DFT results

Calculations on VTa2NbSe8 (space group Pmmm) with PBE+U yield a net magnetic moment μ of 0.18 μB/atom.
With DFT (PBE), we obtain for barium tellurate (space group F-43m) a volume per atom of 22.4 Å³ per atom. As measured, BaTeO4 (P21/c) has a volume of 16.71 Å³/atom (295 K, diffraction).
Calculations on Na5InSe2S2 (space group P2_1) with DFT-LDA yield an effective mass of electrons of 0.21 m_0.
Calculations on Ca2In2O5 (space group Ima2) with SevenNet-l3i5 (machine-learned potential) yield a wavenumber of the lowest-lying optical phonon at the Brillouin zone centre (negative if imaginary) of 28.85 cm^-1.